Formula & Symmetry & Case & Functional & Remark & Result & experiment \\
\hline
CsNaPdH$_{2}$ & I4mm, tetragonal & - & r2SCAN meta-GGA & - & softest optical mode frequency at q = 0 (negative if unstable) -29.64 cm⁻¹ & - \\
Mg2AuAs & Fm-3m & - & MACE-MPA-0 (machine-learned potential) & - & softest optical mode frequency at q = 0 (negative if unstable) 82.99 cm⁻¹ & - \\
CoNi$_{2}$Ru & I4/mmm, tetragonal & - & RPA@PBEsol & doubtful: it includes the strain energy of another functional's geometry & formation enthalpy 0.2 eV atom⁻¹ & - \\
Rb2HOBr & P21/m & - & DFT (PBEsol) & - & atomic volume 26 Å³/atom & - \\
LaPdGaSn & R3m & on the lattice of LaPdGaAl & DFT (PBEsol) & - & ρλ perpendicular to the c-axis 12.74 10⁻¹⁶ Ω m²; ρλ along the c-axis 21.02 10⁻¹⁶ Ω m² & - \\
LuScO$_{2}$BrCl & Pmm2, orthorhombic & - & SevenNet-l3i5+D3(BJ) (machine-learned potential) & - & softest optical mode frequency at q = 0 (negative if unstable) 21.47 cm⁻¹ & - \\
TlInBr$_{2}$Cl & P1, triclinic & - & r2SCAN meta-GGA & - & isotropic shear modulus μ (Hill approximation) 3.52 GPa; Young's modulus (Voigt–Reuss–Hill average) 9.84 GPa; highest Γ-point phonon frequency of the simulation cell 221.0 cm⁻¹; Voigt-Reuss-Hill Poisson ratio ν$_{VRH}$ 0.396; longitudinal wave speed c$_{L}$ in a polycrystal 2.049 km/s; polycrystalline transverse sound velocity 0.849 km/s & - \\
YAlTe2 & Pm & - & DFT-LDA & - & formation enthalpy -1.0 eV atom⁻¹ & - \\
Li6NBr3 & P-3m1 & on the lattice of Li6NCl3 & TPSS & - & theoretical energy gap 2.1 eV & - \\
hexagonal Ni$_{3}$Sn & - & -2.4% [1$\bar{1}$00] uniaxial strain & r2SCAN meta-GGA & - & atomic volume 12 Å³/atom & unstrained Ni3Sn (P63/mmc): volume = 12.89 Å³/atom (diffraction) \\
CaO$_{4}$ & P2/m, monoclinic & - & r²SCAN+D3(BJ) & - & softest optical mode frequency at q = 0 (negative if unstable) 78.76 cm⁻¹ & - \\
Al4N3P & P-43m & +2.25% biaxial strain in the (001) plane, other dimensions held & PET-MAD-S 1.6 (machine-learned potential) & - & E$_{strained}$ − E$_{unstrained}$ 14.79 meV/atom; average in-plane stress (tensile positive) 8.013 GPa & - \\